OFR2 run on Pb3Sn3S2Se4 [P-3m1] finished: ΔEf = -0.53 eV atom⁻¹
hybrid DFT (HSE06) run on Mn5Pt [Cmmm], +1.12% shear strain between [001] and [100] finished: DOS within ~0.4 eV of EF = 0.373 states/eV per atom
DFT (r2SCAN) run on Co2NiPtAl4 [Pmm2] finished: DOS within ~0.2 eV of EF = 0.238 states/eV per atom, spin polarisation of the electronic states near the Fermi level = 22.79 %, largest single-site spin moment (m_max) = 1.017 Bohr magnetons
DFT (r2SCAN) run on Ti6ZnSn [P4/mmm], +0.75% biaxial strain in the (001) plane finished: atomic volume = 17.1 Å^3/atom
DFT (r2SCAN) run on indium monotelluride (InTe) [Fm-3m], +2.4% uniaxial strain along [111] finished: a = 6.249 Å, density ρ = 6.603 g/cm^3, average distance from each atom to its closest neighbor = 3.124 Å, shortest In nearest-neighbour distance = 3.124 Å, maximum first-shell In–neighbour separation r_max = 3.124 Å, average transverse strain = -0.797 % [measured: unstrained InTe (Fm-3m): a = 6.16 Å (diffraction); unstrained InTe (tetragonal, I4/mcm): density 6.29 g/cm³]
HSE06+D3 run on C6H10F6N2Si [P2/c], at 2 GPa finished: maximum first-shell C–neighbour separation r_max = 1.446 Å, volume change = -8.317 %
DFT-PBEsol run on La2CoPt3Ge4 [P-4m2], spins alternating (110) planes finished: density ρ = 10.84 g/cm^3, average distance from each atom to its closest neighbor = 2.649 Å
DFT (LDA) run on lithium cyanamide (Li2CN2) [I4/mmm], +0.5% biaxial strain in the (001) plane finished: calculated VBM–CBM gap = 3.42 eV